DFT results

At the LDA level, C6H11NO5 in #1 (P = 4 GPa) shows a volume of 6.7 Å³/atom. Experimentally, C6H11NO5 (P1) at ambient pressure has a volume of 8.15 Å³/atom (150 K, diffraction). At the r²SCAN level, SnGeSeTe in #47 (P = 4 GPa) shows a volume of 25.5 Å³/atom. At the MACE-MPA-0 (machine-learned potential) level, AlCo3Ti2 in #65 shows a lowest optical phonon at the zone centre (negative if imaginary) of 129.7 cm⁻¹. At the r2SCAN+rVV10 level, Sn3Se2Te4 in P-6m2 shows a density of 6.275 g/cm³, a mean distance to the nearest neighbour of 2.909 Å, a lattice constant a of 4.084 Å, a lattice constant c of 18.77 Å and a mean distance from the Sn site to its 6 nearest neighbours of 3.002 Å. According to HSE, PdMnSb4 in #10 (collinear uudd ordering) has a density of states within about 0.4 eV of the Fermi level of 0.355 states/eV per atom and a largest spin moment on one atom of 3.144 μB. According to r²SCAN, Rb2TeCl4Br2 in #139 (using the Cs2TeCl4Br2 cell parameters) has a hole mass (harmonic mean over directions) of 1.437 m_e. According to GGA-PBEsol, VW2ZrC4 in #12 has a volume of 10.5 Å³/atom. At the GGA-PBEsol level, Sn2N2Se in P63/mmc (remark: without LO-TO splitting) shows a top optical phonon of 544 cm-1. At the r²SCAN level, ZnMgSe2 in Pmc21 shows an energy of formation of -1.15 eV/atom. At the r²SCAN level, AuCs3Ge4 in #59 (-0.5% uniaxial deformation along [010]) shows a volume of 36.6 Å³/atom. Measurements on unstrained AuCs3Ge4 (Pmmn) find a volume of 35.69 Å³/atom (diffraction). According to GGA-PBEsol, Pt5Au in P-62m (on the lattice of Pt5Cu) has a density of states within about 0.2 eV of the Fermi level of 1.605 states/eV per atom, a shear modulus (Hill average) of 69.43 GPa, a Young's modulus (Hill average) of 195.3 GPa, an elastic constant C11 of 464.9 GPa, an elastic constant C12 of 318.2 GPa and an elastic constant C13 of 266.3 GPa. According to GGA-PBEsol, CaRb2H4 in #139 has a computed band gap of 3.11 eV.